{"compound": "tetragonal Mo2B", "space_group": "I4/mcm", "method": "TM", "near-Fermi-level density of states (DOS, window half-width ≈ 0.4 eV) [states/eV per atom]": 0.640}
{"compound": "Ni-In-Sn compound Ni4In3Sn3", "space_group": "P2/c", "system": "2 + 2 superlattice", "method": "HSE", "mean atomic volume [Å3/atom]": 17.8}
{"compound": "Ni-Mn-Bi compound Ni6MnBi", "space_group": "R-3m", "system": "2 + 2 superlattice", "method": "HISS", "near-Fermi-level density of states (DOS, window half-width ≈ 0.4 eV) [states/eV per atom]": 0.150, "spin polarization ratio near the Fermi energy [%]": 31.75, "maximum site-projected spin moment [μ_B]": 4.083}
{"compound": "In3AgSbAsSe2", "space_group": "Pm", "system": "2 + 2 superlattice", "method": "r²SCAN", "formation energy per atom [eV/atom]": -0.40}
{"compound": "ruthenium aluminum germanide Ru6Al5Ge", "space_group": "Cmmm", "method": "AM05", "near-Fermi-level density of states (DOS, window half-width ≈ 0.4 eV) [states/eV per atom]": 0.678}
{"compound": "D022 NbAl3", "space_group": "I4/mmm", "method": "LDA", "near-Fermi-level density of states (DOS, window half-width ≈ 0.4 eV) [states/eV per atom]": 0.182}
{"compound": "Te2Se", "system": "sheet", "method": "r2SCAN+D3(BJ)", "formation energy per atom [eV/atom]": 0.15}
{"compound": "Ti-Mo-Fe compound Ti6MoFe", "space_group": "Pm-3", "method": "WC", "near-Fermi-level density of states (DOS, window half-width ≈ 0.4 eV) [states/eV per atom]": 1.710}
{"compound": "BSe", "system": "sheet, two layers, parallel, Se over B", "method": "LDA", "electron affinity χ [eV]": 3.39}
{"compound": "Cr-Rh compound Cr2Rh", "space_group": "Fd-3m", "method": "PET-OMat-S (machine-learned potential)", "compression modulus [GPa]": 228}
{"compound": "Pt-Ag compound PtAg3", "space_group": "Pm-3m", "method": "GGA-PBEsol", "remark": "doubtful: two programs disagree under PBEsol", "refractive index n (λ = 193 nm)": 1.214}
{"compound": "aluminum nitride AlN", "method": "GGA-PBEsol", "compression modulus [GPa]": 202, "lab value": "bulk modulus 208 GPa (wurtzite, powder, high-pressure XRD)"}
{"compound": "anti-CdI2-type Ti2O", "space_group": "P-3m1", "method": "r²SCAN", "near-Fermi-level density of states (DOS, window half-width ≈ 0.4 eV) [states/eV per atom]": 0.358}
{"compound": "Yb-Pd-Pt-Pb compound YbPdPtPb", "space_group": "P4/mmm", "system": "1 + 1 superlattice", "method": "GGA-PBEsol", "remark": "doubtful: two programs disagree under PBEsol", "mean atomic volume [Å3/atom]": 19.0}
{"compound": "UPS", "space_group": "P4/nmm", "method": "r²SCAN", "near-Fermi-level density of states (DOS, window half-width ≈ 0.4 eV) [states/eV per atom]": 0.848, "spin polarization ratio near the Fermi energy [%]": 80.28, "maximum site-projected spin moment [μ_B]": 2.398, "lab value": "ordered moment 1.6 μB (ZrSiS type, for U)"}
{"compound": "Ti-W compound TiW", "space_group": "Pm-3m", "method": "EAM (force field)", "mean atomic volume [Å3/atom]": 16.6}